Calculated properties

Crystal, Symmetry, Case, Theory, Result, experiment
VPrO3, No. 221, -, DFT (r2SCAN), density of states within about 0.4 eV of the Fermi level 0.885 states/eV per atom; spin polarisation near the Fermi level 99.60 %; largest spin moment on one atom 2.094 μB, "VPrO3 (P21/c): ordered moment 1.62 μB (single crystal, for Pr, 10 K, single-crystal neutron diffraction)"
Co2NbScSb2, No. 31, "(0 1 0) surface plane, 8.4 Å thin film", DFT (PBEsol), surface energy 2.12 J/m2, -